Computed values

formula  symmetry  case  functional  remark  result  experimental value
rock-salt CaO  Fm3̄m  -  rigid-ion Morse (force field)  -  atomic volume 13.6 Å³/atom  volume 13.92 Å³/atom (300 K, diffraction)
RhPtZnCd  Pmmm  on the lattice of RhPtZnIn  r2SCAN+D3(BJ)-ATM  -  mean density of states in a window of roughly ±0.2 eV centred on E_F 0.402 states/eV per atom  -
tetragonal Sc₃Ir₂Ga  P4/mmm  -  vdW-DF3-opt1  -  computed band gap 0.00 eV  -
CdS  R3m  -  r2SCAN+D4  without LO-TO splitting  highest Γ-point phonon frequency 299 1/cm  CdS (F-43m): highest zone-centre phonon 246 cm⁻¹ (film, 4.1 nm, 100 K, in situ resonant Raman)
rhombohedral In₃Te₄  R3̄m  -  SCAN+rVV10  -  atomic volume 30.8 Å³/atom  -
tetragonal ordered AuMg₀.₅Zn₀.₅  P4/mmm  -  SOGGA  -  lowest Γ-point phonon frequency excluding acoustic modes (imaginary reported as negative) 68.28 1/cm  -
rhombohedral NaZnSeH  R3̄m  under biaxial strain of +1.5% in the (112̄0) plane, other dimensions fixed  r2SCAN meta-GGA  without LO-TO splitting  highest Γ-point phonon frequency 1650 1/cm  -
triclinic BaCu₂GeS₃Se  P1  (100)-plane biaxial strain: +2%  r2SCAN0  -  computed direct gap E_g,dir 2.936 eV  -
TaZrMoP3  R3  -  DFT (PBEsol)  -  computed band gap 0.00 eV  -
orthorhombic BaSrCdCl₆  Imm2  -  GAM  doubtful  hole effective mass m_h* harmonically averaged over directions 1.621 m_0  -
cubic Mg₂YAg  F4̄3m  -  DFT (PBEsol)  -  mean density of states in a window of roughly ±0.2 eV centred on E_F 0.599 states/eV per atom; Fermi-surface average of v_F 4.122 10⁵ m/s; VRH shear modulus G 25.48 GPa; polycrystalline Young's modulus (Hill) 66.42 GPa; elastic tensor component C11 74.00 GPa; elastic tensor component C12 47.51 GPa  -
monoclinic ordered Ga₀.₅Al₀.₅As  Cm  -  r2SCAN meta-GGA  -  unit cell dimension a 14.89 angstrom; lattice constant b 4.002 angstrom; unit-cell edge length c 6.925 angstrom; density 4.483 g cm⁻³; average nearest-neighbour interatomic distance 2.453 angstrom; β angle of the conventional unit cell 117.7 degrees  -
rhombohedral ordered AlP₀.₅Sb₀.₅  R3m  at p = 2 GPa  DFT (PBEsol)  -  unit cell dimension a 4.062 angstrom; unit-cell edge length c 40.03 angstrom; density 3.599 g cm⁻³; average nearest-neighbour interatomic distance 2.442 angstrom; shortest P–neighbor distance in the first coordination shell 2.350 angstrom; longest P–X distance (X = first-shell neighbor) 2.439 angstrom  -
orthorhombic ScHf₄Ti  Amm2  under biaxial strain of +2.4% in the (100) plane, other dimensions fixed  DFT (PBEsol)  -  lowest Γ-point phonon frequency excluding acoustic modes (imaginary reported as negative) 87.85 1/cm  -
tetragonal Ti₄Cr  I4/m  in the V₄Cr lattice  SevenNet-l3i5 (machine-learned potential)  -  lowest Γ-point phonon frequency excluding acoustic modes (imaginary reported as negative) 98.59 1/cm  -
triclinic ordered HgSi₀.₅Ge₀.₅P₀.₅As₁.₅  P1  -  PBE0  -  computed direct gap E_g,dir 0.967 eV  -